DFT results

TaW in P2/m, +1% uniaxial strain along [100], other dimensions held by GGA-PBEsol => DOS near EF (about ±0.2 eV) 0.745 states/eV per atom, E_strained − E_unstrained 1.772 meV per atom, tension-positive uniaxial stress 3.425 GPa
monoclinic ScIn2AlO6 in No. 8, uniaxially strained by +1% along [100] by GGA-PBE => E_strained − E_unstrained 0.311 meV per atom, tension-positive uniaxial stress 0.965 GPa
Co2ZrSi6 in P-3m1, -1% biaxial strain in the (11-20) plane by GGA-PBE => unit cell dimension a 3.670 Å, lattice parameter c 11.13 Å, mass density 4.783 g cm⁻³, mean distance to the closest neighbouring atom 2.327 Å, shortest center-to-vertex distance in the Zr coordination polyhedron 2.729 Å, longest Zr–neighbour distance in the first coordination sphere 3.011 Å
orthorhombic ordered W0.25Mo0.75Te2 in No. 44 by LDA => calculated bandgap 0.66 eV
rhombohedral HgIn in No. 166, -2.25% biaxial strain parallel to (0001) by GGA-PBE => ε⊥ (normal to the (0001) plane) 3.213 %
trigonal IrCo2Ni in No. 156, uniaxially strained by +1% along [1-100] by LAK => total magnetic moment per atom 1.33 μB/atom
Ni2GeSi in Pmc21, -3% biaxial strain in the (001) plane by GGA-PBE (remark: doubtful: it includes the strain energy of another functional's geometry) => E_strained − E_unstrained 26.90 meV per atom
tetragonal AlTaO4 in No. 119 by WC => directionally averaged hole effective mass (harmonic mean) 2.538 m_e
rhombohedral PbAl2ZrO6 in No. 155 by r²SCAN => cell volume per atom 10.5 Å³ per atom
trigonal CSi3 in No. 156, uniaxially strained by -1.2% along [0001] by GGA-PBE => cell volume per atom 15.0 Å³ per atom
SnGe6Si in P3m1, +3% uniaxial strain along [0001] by GGA-PBEsol => E_strained − E_unstrained 8.543 meV per atom, tension-positive uniaxial stress 3.849 GPa
monoclinic ordered AlP0.2As0.8 in No. 8, in the Ga5PAs4 lattice by GGA-PBEsol => calculated bandgap 1.29 eV
hexagonal Na3Sb in P63/mmc, +1.6% biaxial strain in the (0001) plane by GGA-PBEsol => ε⊥ (normal to the (0001) plane) -0.286 %
hcp Cd, under 4 GPa by PET-OMat-S (machine-learned potential) => lowest zone-centre optic mode frequency (negative when imaginary) 67.17 cm^-1
ilmenite-type MgGeO3, under 3 GPa by revPBE+D3(BJ) => cell volume per atom 9.8 Å³ per atom [observed: MgGeO3 (R-3) at ambient pressure: volume = 9.67 Å³/atom (diffraction)]
trigonal Cr3ZrCN3 in No. 156, in the Cr3RuCN3 lattice by GGA-PBEsol => DOS near EF (about ±0.2 eV) 0.661 states/eV per atom
orthorhombic SiSe2 in No. 72, -1.5% biaxial strain parallel to (100) by HSE06@PBE => calculated bandgap 2.33 eV [observed: unstrained SiSe2 (phase not stated): band gap = 2.4 eV]
monoclinic ordered In0.25Al0.25Ga0.5Sb in No. 8 by MACE-MPA-0 (machine-learned potential) => cell volume per atom 31.3 Å³ per atom
rhombohedral ordered Hg0.5Zn0.5Se0.5Te0.5 in No. 160, -1% biaxial strain parallel to (10-10) by r²SCAN => cell volume per atom 28.7 Å³ per atom
orthorhombic MgFeSn2H6 in No. 38 by GGA-PBE => total magnetic moment per atom 0.15 μB/atom
cubic Sr2ZrSnO6 in No. 225 by SevenNet-l3i5 (machine-learned potential) => energy difference ΔE with respect to the P4/mbm phase 22.02 meV per atom
MgSiO3 ilmenite by HSE06 => calculated bandgap 8.02 eV [observed: MgSiO3 (enstatite, Pbca): band gap = 8.8 eV (300 K, normal-incidence specular reflectance)]
BaSrPb6 in Fm-3m by r²SCAN (remark: doubtful) => DOS near EF (about ±0.2 eV) 0.327 states/eV per atom
cubic KBaH3 in No. 221 by GGA-PBEsol (remark: without LO-TO splitting) => highest optical phonon frequency at Γ 1214 cm^-1